Computed values

When SrAgAl (P63/mmc, No. 194) is calculated with r²SCAN, the ΔH_f is -0.22 eV/atom.

When W2Ge (I4/mcm, No. 140) is calculated with r²SCAN, the ΔH_f is 0.34 eV/atom.

Experimentally, Mo6Se6 (phase not stated) has a formation enthalpy of -478.4 kJ/mol (298 K, fluorine combustion calorimetry). When MoSe (Pnma, No. 62) is calculated with r²SCAN+rVV10, the ΔH_f is -0.17 eV/atom.

When SrMn(CO3)2 (P312, No. 149) is calculated with r²SCAN+U, the ΔH_f is -2.16 eV/atom.

When Fe5ZnN2 (Cmmm, No. 65) is calculated with r²SCAN, the ΔH_f is -0.04 eV/atom.

When NiAu4 (R-3m) is calculated with r²SCAN, the ΔH_f is 0.07 eV/atom.

When Ru3AlSb4 (P2/m, No. 10) is calculated with r²SCAN+rVV10, the ΔH_f is -0.30 eV/atom.

We ran r²SCAN+U on NiAl2O5 (P-1, No. 2) and found that its ΔH_f is -2.37 eV/atom.

We ran r²SCAN+rVV10 on Hf3MoAs6 (P21/m, No. 11) and found that its ΔH_f is -0.79 eV/atom.

When Al4As2Se3 (R-3m) is calculated with r²SCAN+rVV10, the ΔH_f is -0.70 eV/atom.

We ran r²SCAN+rVV10 on PtO(SeO4) (P21/c, No. 14) and found that its ΔH_f is -0.55 eV/atom.

We ran HSE06+D3 on SnIr2O7 (C2/c, No. 15) and found that its ΔH_f is -0.83 eV/atom.

When ordered Mg0.75Zn0.25O (Cm, No. 8) is calculated with r²SCAN, the ΔH_f is -2.56 eV/atom.

When Y6Co13Cu5 (R-3m, No. 166) is calculated with r²SCAN, the ΔH_f is -0.12 eV/atom.

When Co6GaGe (Fm-3m, No. 225) is calculated with r²SCAN, the ΔH_f is 0.01 eV/atom.

We ran r²SCAN on cubic double perovskite Sr2CrRuO6 and found that its ΔH_f is -2.44 eV/atom.

As measured, CsF (Fm-3m) has a formation enthalpy of -553.4 kJ/mol (298.15 K, evaluated thermochemical data). We ran r²SCAN on rock-salt CsF (Fm-3m) and found that its ΔH_f is -2.86 eV/atom.

When Hf2SnO5 (P-1, No. 2) is calculated with r²SCAN+rVV10, the ΔH_f is -3.09 eV/atom.

We ran r²SCAN+rVV10 on YSe2F (P21/m, No. 11) and found that its ΔH_f is -2.27 eV/atom.

When CuGe2Sb2 (I41/amd, No. 141) is calculated with r²SCAN+rVV10, the ΔH_f is 0.09 eV/atom.

When TeI4 (phase not stated) is measured, the formation enthalpy is -42 kJ/mol (298 K, e.m.f. of galvanic cells). We ran r²SCAN+rVV10 on TeI4 (C2/c, No. 15) and found that its ΔH_f is -0.13 eV/atom.

When K2Na7Sb3 (P63/mmc, No. 194) is calculated with HSEsol, the ΔH_f is -0.51 eV/atom.

When YAl3S6 (Pbca, No. 61) is calculated with r²SCAN+rVV10, the ΔH_f is -1.52 eV/atom.

When YNiPt (P63/mmc, No. 194) is calculated with r²SCAN, the ΔH_f is -0.82 eV/atom.

We ran r²SCAN+rVV10 on MoSe4 (P1, No. 1) and found that its ΔH_f is -0.42 eV/atom.

We ran r²SCAN+rVV10 on GeNb2O7 (Pnna) and found that its ΔH_f is -2.55 eV/atom.

When Cu2GeSb2S6 (I-42m, No. 121) is calculated with optB86b-vdW, the ΔH_f is -0.28 eV/atom.

When Sc9C2S8 (P-1, No. 2) (spin-unpolarized) is calculated with r²SCAN, the ΔH_f is -1.88 eV/atom.

When AgCu2SbO4 (C2/c, No. 15) is calculated with r²SCAN+rVV10, the ΔH_f is -0.85 eV/atom.

When CuInO (P-3, No. 147) is calculated with r²SCAN, the ΔH_f is -0.90 eV/atom.

When IrN2O7 (P21) is calculated with r²SCAN+rVV10, the ΔH_f is -0.41 eV/atom.

We ran r²SCAN on Ag2Mg2SiO5 (I4/mcm, No. 140) and found that its ΔH_f is -1.88 eV/atom.